Simulation summary

formula & symmetry & system & measured & functional & remark & calculated band gap [eV] \\
\hline
MgPb4Se3Te2 & Cm & +0.75% shear strain between [100] and [010] & - & mBJ & - & 1.3 \\
Ga2AlAs3 & Imm2 & +4.5% biaxial strain in the (001) plane, other dimensions held & - & GGA-PBEsol & doubtful: the gap is so narrow that the bands may be crossed or inverted & 0.1 \\
CdZnW2O8 & P2 & - & - & PBE0@PBE & - & 5.4 \\
Mo2Se3Te & P3m1 & -2% biaxial strain in the (0001) plane & Mo2Se3Te (alloy, P63/mmc): optical gap = 1.42 eV (1 layer, photoluminescence peak) & WC & - & 0.6 \\
In6Te7 & P21/m & - & - & LDA & - & 0.0 \\
ScAlN2 & P4/mmm & - & - & GW (G0W0@PBE) & - & 1.8 \\
MoSeTe & P63mc & +0.8% biaxial strain in the (0001) plane & - & GLLB-SC & - & 0.9 \\
InTaSe4 & Cmmm & - & - & GGA-PBEsol & - & 0.0 \\
GeSi9 & R3m & - & - & HSE06 & - & 1.1 \\
AgAu3O2 & R-3m & - & - & GW (G0W0@PBE) & - & 1.6 \\
Cs2LiInBr6 & P4/mmm & P4/mmm order with 33% unlike pairs & - & HSE06@PBE & - & 1.3 \\
W2Se3Te & P3m1 & +1% biaxial strain in the (0001) plane & - & PBE+D3(BJ) & - & 0.7 \\